r2SCAN predicts that TiSi5C6 in R3, no. 146 has a low-frequency dielectric constant of 13.0.

r2SCAN+SOC gives hcp Ni a density of states within about 0.2 eV of the Fermi energy of 1.611 states/eV per atom, a largest single-site spin moment (m_max) of 0.734 μ_B and a maximum magnitude of the site-projected orbital moment of 0.050 μ_B. As measured, Ni (Fm-3m) has an ordered moment of 0.62 μB (for Ni, neutron scattering).

r2SCAN+SOC predicts that W2TiC2Si in Amm2, no. 38 (remark: doubtful: it includes the strain energy of another functional's geometry) has a ΔEf of -0.15 eV per atom.

PBEsol predicts that Cs2SrPbBi2 in P-4m2, no. 115 (remark: without LO-TO splitting) has a highest phonon wavenumber at q = 0 (without LO–TO splitting) of 126 cm-1.

r2SCAN predicts that Cd2Mg5O7 in R3m, no. 160 has a crystal density of 4.166 g/cm³, a mean NN distance of 2.006 Å, an a-axis lattice constant of 3.300 Å, a lattice parameter c of 58.13 Å and a mean bond length between the Mg site and its 4 nearest neighbours of 1.998 Å.

r2SCAN+D3(BJ) predicts that Zn6Te5S in Cm, no. 8 ((001) plane strained biaxially by +1%) has a maximum first-shell Te–neighbour separation r_max of 2.826 Å and an out-of-plane strain normal to (001) of -0.676 %.

HSE06 gives NiPtAl2 in Fm-3m, no. 225 a lowest Γ-point phonon frequency excluding acoustic modes (imaginary reported as negative) of 116.4 cm-1.

r2SCAN gives Sc2RuIn in P4/mmm, no. 123 (at 1.5 GPa) a lowest Γ-point phonon frequency excluding acoustic modes (imaginary reported as negative) of 113.6 cm-1.

r2SCAN gives Ag2CdGeS3Se in Cm, no. 8 a volume per atom of 23.8 Å^3/atom.

r2SCAN predicts that stannite Cu2ZnGeSe4 ((001) plane strained biaxially by +1%) has a volume per atom of 21.9 Å^3/atom. As measured, unstrained Cu2ZnGeSe4 (I-42m) has a volume of 21.73 Å³/atom (diffraction).

HISS+SOC gives Zr2SnS5Te in P1, no. 1 a calculated Eg (direct) of 1.577 eV.

HSE06 gives NbWS2Te2 in P-6m2, no. 187 (remark: doubtful: it includes the strain energy of another functional's geometry) a ΔEf of -0.63 eV per atom.